First-principles data

orthorhombic PbGe5Si2 (No. 25)
functional: HISS
volume: 23.5 Å3/atom

monoclinic Na3AlGa2O6 (No. 12)
functional: HSE06
calculated smallest direct gap: 5.753 eV

La2Ag3AuSi4 (C222), at 1.5 GPa
functional: r²SCAN+SOC
volume: 19.4 Å3/atom

orthorhombic CdPb4S2Se3 (No. 44)
functional: HSE06
E_form: -0.44 eV per atom

Cd3Mg2SeTe4 (I-4m2)
functional: r²SCAN+rVV10
E_form: -0.79 eV per atom

HgAlSI (P3m1)
functional: BEEF-vdW
orientationally averaged effective hole mass (harmonic average): 0.668 m0

tetragonal ZrNi2P2 (No. 139), +1% biaxial strain in the (100) plane
functional: r²SCAN+rVV10
DOS within ~0.2 eV of EF: 0.361 states/eV per atom
E(ε) − E(0): 2.881 meV/atom
mean in-plane normal stress in the tension-positive convention: 3.369 GPa

PbGe9 (I-4m2)
functional: PBEsol
volume: 24.5 Å3/atom

Sr4Sb2O (I4mm), +2.4% biaxial strain in the (001) plane
functional: PET-OMat-S+D3(BJ) (machine-learned potential)
E(ε) − E(0): 9.442 meV/atom
mean in-plane normal stress in the tension-positive convention: 2.045 GPa

orthorhombic Sc3Bi2Se (No. 71)
functional: PET-OMAD-S (machine-learned potential)
E_form: -1.04 eV per atom

orthorhombic SO2 (No. 40)
functional: PBEsol
density: 2.411 g/cm3
avg. NN distance rNN: 1.524 angstrom
lattice constant a: 4.815 angstrom
unit cell dimension b: 7.821 angstrom
c-axis lattice parameter: 4.685 angstrom
⟨d⟩ from the S site to its 3 NNs: 1.600 angstrom
measured: SO2 (phase not stated): density 1.9 g/cm³

rhombohedral KLi6PO6 (No. 166)
functional: PET-OMAD-S (machine-learned potential)
compression modulus: 102 GPa

monoclinic Cd3In2GaP3Se3 (No. 8), at 2 GPa
functional: HSE06
calculated electronic band gap: 1.57 eV

cubic Sr2AlAsO6 (No. 225)
functional: HSE06
remark: without LO-TO splitting
highest optical phonon frequency at Γ: 818 cm⁻¹

cubic LiTaOsGe (No. 216)
functional: PET-OMat-S (machine-learned potential)
E_form: -0.35 eV per atom

monoclinic ordered In0.5Ga0.5S0.25Se0.75 (No. 6), -2% biaxial strain in the (001) plane
functional: rVV10
volume: 26.5 Å3/atom

fcc Ir (No. 225), +1.6% uniaxial strain along [110]
functional: PET-MAD-S 1.6 (machine-learned potential)
volume: 14.4 Å3/atom
measured: unstrained Ir (Fm-3m): volume 14.15 Å³/atom (diffraction)

orthorhombic Ti2CuB2 (No. 65)
functional: PET-OMAD-S (machine-learned potential)
softest optical mode frequency at q = 0 (negative if unstable): 187.2 cm⁻¹

hexagonal Ti2NbCu3 (No. 187)
functional: MS0
calculated electronic band gap: 0.00 eV

rhombohedral YAl2Ga2N5 (No. 160), on the lattice of ScAl2Ga2N5
functional: HSE06
calculated smallest direct gap: 3.370 eV

tetragonal Al2SnS (No. 122)
functional: PBEsol
softest optical mode frequency at q = 0 (negative if unstable): 61.97 cm⁻¹

trigonal Zr3VIn2C2 (No. 156)
functional: TM
E_form: -0.67 eV per atom

tetragonal B2NP (No. 115)
functional: GFN1-xTB (tight binding)
electron effective mass m*: 0.63 m0

cubic V3W5 (No. 229)
functional: PBEsol
DOS within ~0.2 eV of EF: 0.538 states/eV per atom